Computed values

intermetallic FePt$_5$ (space group P$\bar{6}$2m), Mn atom occupying a Fe lattice site, 1 out of 6 by GGA-PBEsol -> density of states within about 0.4 eV of the Fermi level 1.128 states/eV per atom, spin polarisation near the Fermi level 0.17 %, net spin moment of the cell 28.61 μB, largest spin moment on one atom 3.684 μB
intermetallic Pd$_5$AuIn$_6$ (space group P2/m), neutral Pd vacancy (site 2 of 3), 24 atoms per supercell by GGA-PBEsol -> density of states within about 0.4 eV of the Fermi level 0.344 states/eV per atom
lanthanum nickel titanium oxide La$_2$NiTiO$_6$ (space group R$\bar{3}$), (11$\bar{2}$0)-oriented surface, thickness t = 5.6 Å by GGA-PBEsol (remark: not the ground state) -> largest spin moment on one atom 1.458 μB
ZnGeSn$_2$O$_6$ (space group R3), Al atom occupying a Ge lattice site, 1 out of 4 by r²SCAN -> lattice constant a 5.369 Å, lattice constant c 14.39 Å, mean distance from the doped site to its 6 nearest neighbours 1.969 Å, change in volume per atom 0.184 %
Nb6WMo5 (space group Immm) by GGA-PBEsol -> formation energy -0.11 eV per atom
ScNiSi3 (space group Cmmm), (100) surface, 7.6 Å film by vdW-DF-cx -> work function 4.49 eV
Sr$_2$Ag$_4$SbAs$_3$ (space group C222), Sn atom occupying an As lattice site (8-fold site), 1 out of 9 by r²SCAN -> substitution energy 0.10 eV
indium aluminum oxide InAlO$_3$ (space group Pnma), (1 0 0)-oriented surface, thickness t = 5.2 Å by HISS+SOC -> electron affinity 3.98 eV
potassium barium tantalum oxide KBaTa$_2$O$_6$ (space group I4/mmm) by EV93 -> density of states within about 0.4 eV of the Fermi level 0.179 states/eV per atom
intermetallic Hf$_2$Ni$_2$GaBi (space group I$\bar{4}$2d) by r²SCAN -> hole mass (harmonic mean over directions) 0.489 m_e
BaZrO3 (space group Imma) by WC (remark: doubtful: it includes the strain energy of another functional's geometry) -> formation energy -3.39 eV per atom; vs observed: BaZrO3 (Pm-3m): formation enthalpy -1780 kJ/mol (298 K, Barin's thermochemical tables)
tantalum chromium aluminum carbide Ta$_6$CrAlC$_4$ (space group P$\bar{6}$m2), neutral antisite Al on the Ta sublattice (site 1 of 3), 48 atoms per supercell, pure elements as reference by PET-OMat-S (machine-learned potential) -> formation energy 2.00 eV
Np4O4IBr3 (space group I4mm) by rev-vdW-DF2 -> magnetic moment 1.33 μB per atom
intermetallic Sc$_2$In$_3$ (space group P4/m), neutral In vacancy (next to 4 In and 8 Sc), Sc-rich limit, 30-atom supercell by r2SCAN+SOC (remark: doubtful: it includes the strain energy of another functional's geometry) -> formation energy 1.32 eV
intermetallic Pd$_3$Ni (1 0 0) surface (space group I4/mmm), thickness t = 5.7 Å by HSE (remark: doubtful: it includes the strain energy of another functional's geometry) -> surface energy 1.26 J/m²
phi-AgIn2 (space group I4/mcm), Au substituting for In, 1 in 16 by HSE -> substitution energy 0.14 eV